DFT results

1. Cs₂Ge₃O₉Ti (#176): DFT-r2SCAN highest polar longitudinal frequency 891 cm-1
2. AgAu₃S₂ (#166), electron transport: HSE06 with spin–orbit coupling highest power factor over relaxation time (with a coefficient of at least 100 microvolt per K, 300 K) 2.8 ×10¹⁰ W/(m K² s), highest power factor over relaxation time (with a coefficient of at least 100 microvolt per K, 600 K) 42 ×10¹⁰ W/(m K² s)
3. CaGa₂Mg₅ (#71): DFT-r2SCAN resistivity rise at 300 K 0.36 % per K, resistivity at 77 K 2.4 μΩ cm, resistivity of 8nm wire along best of three axes at 300 K 31 μΩ cm, current weighted mean free path at 300 K 12 nm, Drude lifetime at 300 K 14 fs, electronic thermal conductivity by Wiedemann Franz at 300 K 48 W/(m K)
4. Rh2O3(III)-type In₂O₃: DFT-r2SCAN formation energy -1.82 eV per atom [expt.: In2O3 (Ia-3): formation enthalpy = -925.8 kJ/mol (298 K, Kubaschewski thermochemical tables)]
5. Ba3In2O5Se (P4/mmm), holes: HSE06 with spin–orbit coupling Seebeck coefficient at 300 K (doping 1e+18 per cm³) 527 μV/K, Seebeck coefficient at 300 K (doping 1e+19 per cm³) 329 μV/K, Seebeck coefficient at 300 K (doping 1e+20 per cm³) 140 μV/K, Seebeck coefficient at 300 K (doping 1e+21 per cm³) 56 μV/K
6. BGe₃Nb₅ (#193): DFT-r2SCAN rms displacement at 298 K (Nb, c) 0.059 Å, rms displacement at 298 K (Nb, perpendicular to c) 0.057 Å, rms displacement at 298 K (Ge, c) 0.073 Å, rms displacement at 298 K (Ge, perpendicular to c) 0.058 Å, rms displacement at 298 K (B, c) 0.080 Å, rms displacement at 298 K (B, perpendicular to c) 0.068 Å
7. AgZnCrF6 (P-31c): r²SCAN+U and HSE06 static dielectric constant 5.9
8. CuRh2O4 (I41/amd): DFT-r2SCAN mean on site force constant (Cu) 86 N/m, mean on site force constant (Rh) 473 N/m, mean on site force constant (O) 221 N/m
9. CoIn₅Tm (#123): DFT-r2SCAN rms displacement along one axis at 298 K (Tm) 0.081 Å, rms displacement along one axis at 298 K (Co) 0.087 Å, rms displacement along one axis at 298 K (In) 0.093 Å
10. Na₆P₄Pb₃S₁₆ (#160): DFT-r2SCAN rms displacement along one axis at 0 K (Na) 0.085 Å, rms displacement along one axis at 0 K (Pb) 0.043 Å, rms displacement along one axis at 0 K (P) 0.050 Å, rms displacement along one axis at 0 K (S) 0.060 Å
11. K₂PdS₂ (#71): r²SCAN with spin–orbit coupling (remark: The undoped crystal's own electrons and holes change the coefficient by 10 μV/K or more up to 10¹⁸ per cm³ at 900 K, and the second set's often at heavier doping and lower temperature too. Those values hang on the gap, and on giving electrons and holes the same relaxation time. r2SCAN usually makes a gap too narrow. HSE06 gives these bands a gap of 2.24 eV) undoped Seebeck coefficient (a, 900 K) -236 μV/K, undoped Seebeck coefficient (b, 900 K) -662 μV/K, undoped Seebeck coefficient (c, 900 K) 428 μV/K
12. Ag₄Bi₃InS₈ (#166), mobile holes (h⁺): HSE06 with spin–orbit coupling highest power factor over relaxation time (with a coefficient of at least 100 microvolt per K, 300 K) 14 ×10¹⁰ W/(m K² s)
13. As₃In₅S₃ (#25), 300 K: r²SCAN+rVV10 frequency below which heat is carried (50%) 31 cm-1, frequency below which heat is carried (90%) 73 cm-1
14. As₃Cs₆In (#11): r²SCAN+rVV10 highest phonon frequency 224 cm-1, highest longitudinal phonon frequency at gamma 224 cm-1, mean phonon frequency 76 cm-1, Debye temperature of the mean phonon frequency 146 K, widest phonon gap 63 cm-1, zero point energy 14.2 meV/atom
15. AlB₂ (#191): DFT-r2SCAN mean on site force constant (Al) 119 N/m, mean on site force constant (B) 289 N/m
16. wurtz-stannite CdCu₂Se₄Si, mobile holes (h⁺): HSE06 with spin–orbit coupling highest power factor over relaxation time (300 K) 7.0 ×10¹⁰ W/(m K² s), highest power factor over relaxation time (600 K) 24 ×10¹⁰ W/(m K² s), highest power factor over relaxation time (900 K) 41 ×10¹⁰ W/(m K² s)
17. Al₆Ca₄CrO₁₆ (#82): DFT-r2SCAN (remark: without LO-TO splitting) highest zone-center phonon frequency 957 cm⁻¹
18. SeTe₂ (#160): HSE06 with spin–orbit coupling undoped Seebeck coefficient (a, 300 K) -202 μV/K, undoped Seebeck coefficient (a, 600 K) -92 μV/K, undoped Seebeck coefficient (a, 900 K) -73 μV/K, undoped Seebeck coefficient (c, 300 K) 72 μV/K, undoped Seebeck coefficient (c, 600 K) 138 μV/K, undoped Seebeck coefficient (c, 900 K) 125 μV/K
19. LaMg₂P₃Zn (#194), 300 K: DFT-r2SCAN median free path (heat carriers) 44 nm, median speed (heat carriers) 2.9 km/s, median lifetime (heat carriers) 15 ps
20. ZrMoGe (Pnma): DFT-r2SCAN mean phonon frequency (Zr) 175 cm-1, mean phonon frequency (Mo) 189 cm-1, mean phonon frequency (Ge) 208 cm-1
21. AlH3 (Cmcm): DFT-r2SCAN mean phonon frequency (Al) 306 cm-1, mean phonon frequency (H) 1136 cm-1
22. SnSrZn (#194), mobile holes (h⁺): HSE06 with spin–orbit coupling Seebeck coefficient at 900 K (doping 1e+18 per cm³) -19 μV/K, Seebeck coefficient at 900 K (doping 1e+19 per cm³) -17 μV/K, Seebeck coefficient at 900 K (doping 1e+20 per cm³) 11 μV/K
23. F₇NbSn (#11): r²SCAN+rVV10 (remark: has imaginary modes; without LO-TO splitting) highest zone-center phonon frequency 656 cm⁻¹
24. Ag₂AlBO₄ (#82), mobile holes (h⁺): r²SCAN with spin–orbit coupling (remark: The undoped crystal's own electrons and holes change the coefficient by 10 μV/K or more up to 10¹⁸ per cm³ at 900 K, and the second set's often at heavier doping and lower temperature too. Those values hang on the gap, and on giving electrons and holes the same relaxation time. r2SCAN usually makes a gap too narrow. HSE06 gives these bands a gap of 2.44 eV; The holes are so heavy that they may hop rather than move in bands, which the calculation assumes) Seebeck coefficient at 600 K (doping 1e+18 per cm³) 866 μV/K, Seebeck coefficient at 600 K (doping 1e+19 per cm³) 668 μV/K, Seebeck coefficient at 600 K (doping 1e+20 per cm³) 469 μV/K, Seebeck coefficient at 600 K (doping 1e+21 per cm³) 269 μV/K